Calculated properties

ordered W0.5Mo0.5S1.5Se0.5 [P3m1] (at 3 GPa) was studied in rev-vdW-DF2, where its theoretical smallest valence-to-conduction band gap at the same k-point equals 1.654 eV. Within PBEsol, BaInO2I [Cmcm] is found to have a theoretical smallest valence-to-conduction band gap at the same k-point of 2.509 eV. ordered Hf0.75Ti0.25O2 [I-42m] was studied in GW (G0W0 from PBE), where its theoretical smallest valence-to-conduction band gap at the same k-point equals 5.572 eV. Within HSEsol, silver copper sulfide [Cmcm] (-2.4% uniaxial strain along [100]) is found to have a theoretical smallest valence-to-conduction band gap at the same k-point of 0.762 eV. Experiment gives unstrained AgCuS (room-temperature orthorhombic (beta), Cmc21) a band gap of 0.9 eV (optical diffuse reflectance). Within HSE06@PBE, SbGaAlN3 [Cc] is found to have a theoretical smallest valence-to-conduction band gap at the same k-point of 2.755 eV. KI [P63/mmc] (at 3 GPa) was studied in GW (G0W0 from PBE), where its theoretical smallest valence-to-conduction band gap at the same k-point equals 6.082 eV. Measurements on KI (B1 (NaCl-type), Fm-3m) at ambient pressure find a band gap of 6.2 eV. Within HSE06, ordered YSc0.5In0.5N2 [I-4m2] (+4.5% biaxial strain in the (001) plane, other dimensions held) is found to have a theoretical smallest valence-to-conduction band gap at the same k-point of 1.882 eV. rutile germanium oxide (+1.5% biaxial strain in the (001) plane) was studied in GW (G0W0 from PBE), where its theoretical smallest valence-to-conduction band gap at the same k-point equals 2.626 eV. In the lab, unstrained GeO2 (rutile, P42/mnm) shows a band gap of 4.6 eV. Within GW (G0W0 from PBE), B1 lead sulphide (-0.5% biaxial strain in the (001) plane) is found to have a theoretical smallest valence-to-conduction band gap at the same k-point of 0.793 eV. In experiments on unstrained PbS (rocksalt, Fm-3m), the smallest direct gap is 0.41 eV (300 K). Li3OCl [Pm-3m] (+2.25% biaxial strain in the (111) plane, other dimensions held) was studied in LDA, where its theoretical smallest valence-to-conduction band gap at the same k-point equals 4.582 eV. demicheleite-(Br) (bismuth sulfide bromide) [Pnma] (+2.25% uniaxial strain along [010]) was studied in PBE+D3(BJ), where its theoretical smallest valence-to-conduction band gap at the same k-point equals 1.930 eV. In experiments on BiSBr (Pnma), the smallest direct gap is 2.03 eV (film, photothermal deflection spectroscopy). Within GW (G0W0 from PBE), Sc2Ge2Te5 [P-3m1] (at 2 GPa) is found to have a theoretical smallest valence-to-conduction band gap at the same k-point of 0.844 eV. rock-salt BaS [Fm-3m] was studied in HSE06@PBE, where its theoretical smallest valence-to-conduction band gap at the same k-point equals 3.278 eV. In experiments on BaS (Fm-3m), the smallest direct gap is 3.94 eV (NaCl structure, 2 K, at X). ordered Ga0.5Al0.5N [P3m1] (-1% biaxial strain in the (0001) plane) was studied in r2SCAN, where its theoretical smallest valence-to-conduction band gap at the same k-point equals 3.427 eV. Within WC, ordered PbZr0.5Ti0.5O3 [P4/mmm] is found to have a theoretical smallest valence-to-conduction band gap at the same k-point of 1.657 eV. ordered AlSe0.625S0.375 [P3m1] (on the lattice of Ga8Se5S3) was studied in HSE06@PBE, where its theoretical smallest valence-to-conduction band gap at the same k-point equals 2.698 eV. AlPO4 [P63mc] (+2.4% biaxial strain in the (0001) plane, other dimensions held) was studied in HSE06@PBE, where its theoretical smallest valence-to-conduction band gap at the same k-point equals 6.872 eV. ordered GaP0.5As0.5 [Pmc21] (+3.6% uniaxial strain along [010]) was studied in MS2, where its theoretical smallest valence-to-conduction band gap at the same k-point equals 0.874 eV. In experiments on GaP0.5As0.5 (alloy, F-43m), the smallest direct gap is 2.04 eV (polycrystal, 1e+17 carriers per cm³, 300 K, electroreflectance). cristobalite-type BPO4 [I-4] was studied in GW (G0W0 from PBE), where its theoretical smallest valence-to-conduction band gap at the same k-point equals 10.56 eV. Within HSE06@PBE, ordered Ga0.75Al0.25As [Amm2] (-1.5% uniaxial strain along [001]) is found to have a theoretical smallest valence-to-conduction band gap at the same k-point of 1.070 eV. Experimentally, Ga0.75Al0.25As (alloy, F-43m) has a band gap of 1.81 eV (film, 300 K, direct, reflectivity). GeSi5N8 [Pm] (-1.6% uniaxial strain along [100]) was studied in HSE06@PBE, where its theoretical smallest valence-to-conduction band gap at the same k-point equals 5.619 eV. Within PBEsol, ScGaGeSiO7 [P1] (-1% biaxial strain in the (001) plane) is found to have a theoretical smallest valence-to-conduction band gap at the same k-point of 3.932 eV. Within PBEsol, hexagonal InGaO3 (+1.5% uniaxial strain along [0001]) is found to have a theoretical smallest valence-to-conduction band gap at the same k-point of 1.689 eV. Experiment gives unstrained InGaO3 (β-Ga2O3 type, C2/m) a band gap of 3.3 eV (approximate). CsLi6BiO6 [R-3m] was studied in PBE0@PBE, where its theoretical smallest valence-to-conduction band gap at the same k-point equals 3.700 eV.